| compound | symmetry | functional | remark | formation energy [eV per atom] | expt. |
|---|---|---|---|---|---|
| GeSi$_2$C$_2$Sn | P3m1, No. 156 | PBE | doubtful: it includes the strain energy of another functional's geometry | 0.46 | - |
| HfTiO4 | P2/c | optB88-vdW | - | -3.61 | HfTiO4 (orthorhombic alpha-PbO2 type, disordered, Pbcn): formation enthalpy = -2034 kJ/mol (powder, 298 K, oxide-melt solution calorimetry with tabulated oxide enthalpies) |